W6Ni7 (R-3m), (10-11) facet, 12.1 Å film by DFT (PBEsol) -> computed VBM–CBM gap 0.00 eV
MnFePt2Ni12 (P4/mmm) by DFT (r2SCAN) (remark: doubtful: the average over energy may be far from the value at the Fermi level itself, and can even change the other way) -> spin polarisation in the vicinity of the Fermi level -64.89 %
Pd2Pt6In (Imm2) by HISS -> computed VBM–CBM gap 0.00 eV
FrRb2Br3 (P-3m1) by hybrid DFT (HSE06) -> a-axis lattice constant 5.045 Å, length of lattice vector c 12.43 Å, mass per unit volume 3.841 g/cc, mean distance to the closest neighbouring atom 3.545 Å, shortest interatomic contact 3.513 Å
PbSn3Te4 (Cmmm), In substituting for Sn (site 1 of 2), 1 in 12 by hybrid DFT (HSE06) (remark: doubtful: it includes the strain energy of another functional's geometry) -> ΔE_sub 0.10 eV
Sn3Ge3Si2 (Pm), Tl-for-Sn substitution (next to 2 Ge, 1 Si and 1 Sn), 1 in 12 by SG4 -> electronic density of states near the Fermi level (within about 0.4 eV) 0.150 states/eV per atom
CsSnFBr2 (P-1) by DFT-LDA -> computed width of the largest electronic gap close to EF 2.706 eV, computed HOMO-LUMO gap 2.706 eV
Ta2Mo (P-3m1), (11-20) facet, 9.1 Å film by EAM (force field) -> surface energy 2.11 J/m2
c-Zr3N4 (I-43d), Gd substituting for Zr, 1 in 12 by DFT (PBEsol) -> a-axis lattice constant 6.746 Å, mean dopant-site bond length (CN = 8) 2.411 Å, volumetric strain based on volume per atom 1.926 %
Hf5Bi4 (I4/m) by PET-OMat-S (machine-learned potential) -> C44 35.08 GPa, isotropic Poisson ratio (VRH) 0.324
Ba2IrBiN (P4/mmm), Ru-for-Ir substitution, 1 in 6 by r²SCAN+SOC -> electronic density of states near the Fermi level (within about 0.4 eV) 0.418 states/eV per atom
Na2LiBiO4 (Fmmm) by DD-r²SCANH -> computed VBM–CBM gap 3.11 eV
Zr2TaSnSe8 (Pm) by r²SCAN+D3(BJ) -> average interlayer spacing 6.168 Å
NaAuC2 (P4/mmm) by DFT (PBEsol) -> modulus of rigidity (Hill average) 25.63 GPa, Hill-averaged Young's modulus 66.00 GPa, C11 39.14 GPa, C12 14.72 GPa, C13 4.68 GPa, C33 571.0 GPa
AgBS2 (C2/c) by DFT-LDA -> directional harmonic mean hole mass ⟨1/mh*⟩⁻¹ 0.726 m₀
antiperovskite Sc3InN (Pm-3m), W substituting for In, 1 in 8 by revTPSS (remark: doubtful: it includes the strain energy of another functional's geometry) -> ΔE_sub 3.49 eV
Ba2Cu2Cd2S5 (C2/m) by hybrid DFT (HSE06) -> computed minimum direct energy gap 2.159 eV; vs experimental value: band gap 2.21 eV (UV-vis diffuse reflectance)
Mg3Y3Rh2Zn (P-62m) by PET-OMAD-S (machine-learned potential) -> modulus of rigidity (Hill average) 29.87 GPa, Hill-averaged Young's modulus 78.83 GPa, C11 105.8 GPa, C12 50.16 GPa, C13 62.14 GPa, C33 95.51 GPa
InGa4Sb5 (Imm2) by r²SCAN+D4 (remark: doubtful: the gap is so narrow that the bands may be inverted) -> average electron effective mass 0.02 m₀
Ba2NH (P-3m1), (11-20) surface, 3.9 Å film by DFT (PBEsol) -> ionization energy 1.79 eV
potassium hexafluoroplatinate(V) (KPtF6) (R-3) by SevenNet-0 (machine-learned potential) -> modulus of rigidity (Hill average) 6.29 GPa, Hill-averaged Young's modulus 16.76 GPa, C11 28.37 GPa, C12 12.81 GPa, C13 10.33 GPa, C33 26.09 GPa
T2-Ta5B2Si (I4/mcm), neutral B-on-Si antisite defect, 32-atom cell, from the pure elements by r²SCAN+rVV10+SOC (remark: doubtful: it includes the strain energy of another functional's geometry) -> defect formation enthalpy ΔHf 1.56 eV
GeSc2Te4 (I-4m2), (100) facet, 8.8 Å film by DFT (PBEsol) -> surface energy 0.36 J/m2
Sc3PdNi2 (P4/mmm), (110) facet, 9.0 Å film by DFT-LDA -> work function φ 3.74 eV